Computed values

AgAuMgY (I4/mmm)
functional: PBEsol
ΔHf: -0.5 eV atom⁻¹

Zr2In (C2/m)
functional: MACE-MPA-0 (machine-learned potential)
ΔHf: -0.2 eV atom⁻¹

CaNiSi2 (Cmcm)
functional: PBEsol
ΔHf: -0.7 eV atom⁻¹

KSbZn (P63/mmc)
functional: r2SCAN
ΔHf: -0.5 eV atom⁻¹

TeAsCl (P63mc), sheet, 1 layer
functional: PET-OMat-S+D3(BJ) (machine-learned potential)
ΔHf: -0.4 eV atom⁻¹

ordered CdSn0.5Ge0.5As2 (I-42m)
functional: PBEsol
ΔHf: 0.0 eV atom⁻¹

Cu7GaAl4 (P-1)
functional: PBEsol
ΔHf: -0.2 eV atom⁻¹

AsCaHMn (P4/nmm)
functional: SevenNet-l3i5 (machine-learned potential)
ΔHf: -0.5 eV atom⁻¹

BCaSi (P-6m2)
functional: HSE06
remark: doubtful: it includes the strain energy of another functional's geometry
ΔHf: -0.3 eV atom⁻¹

AgCd2CuTi8 (Pmm2)
functional: HSE06
remark: doubtful: it includes the strain energy of another functional's geometry
ΔHf: 0.0 eV atom⁻¹

PPd2Sn (Pnma)
functional: MS-B86bl
remark: doubtful: it includes the strain energy of another functional's geometry
ΔHf: -0.5 eV atom⁻¹

BaSiTe3 (P-1)
functional: PBEsol
ΔHf: -0.7 eV atom⁻¹

H3O6P2Rb (P-1)
functional: mBEEF
remark: doubtful: it includes the strain energy of another functional's geometry
ΔHf: -1.9 eV atom⁻¹

Be2Hf (P6/mmm)
functional: MACE-MPA-0 (machine-learned potential)
ΔHf: -0.2 eV atom⁻¹

In3Te2 (R-3m)
functional: vdW-DF3-opt1
remark: doubtful: it includes the strain energy of another functional's geometry
ΔHf: -0.3 eV atom⁻¹

ordered Ca2Zn0.25Cd0.75Si (Pm-3m)
functional: r2SCAN
ΔHf: -0.4 eV atom⁻¹

In3Se (R-3m)
functional: HSE06
remark: doubtful: it includes the strain energy of another functional's geometry
ΔHf: -0.2 eV atom⁻¹

AgAu6CuSn6 (R3)
functional: PET-OMat-S (machine-learned potential)
ΔHf: -0.1 eV atom⁻¹

Ge3Sn3Si2 (Cm)
functional: LDA
remark: doubtful: it includes the strain energy of another functional's geometry
ΔHf: 0.1 eV atom⁻¹

Ag5Al4 (I4/mmm)
functional: HSE06
remark: doubtful: it includes the strain energy of another functional's geometry
ΔHf: 0.0 eV atom⁻¹

germanium diselenide (Fdd2)
functional: WC
remark: doubtful: it includes the strain energy of another functional's geometry
ΔHf: -0.2 eV atom⁻¹
observed: GeSe2 (P21/c): formation enthalpy = -102 kJ/mol (by combustion calorimetry in fluorine)

CuIrS2 (P21/m)
functional: PBEsol
ΔHf: -0.3 eV atom⁻¹

Ge2Rh5Si (Pmc21)
functional: SCAN
remark: doubtful: it includes the strain energy of another functional's geometry
ΔHf: -0.6 eV atom⁻¹

silver hexafluoroantimonate (Fm-3m)
functional: PBEsol
ΔHf: -2.0 eV atom⁻¹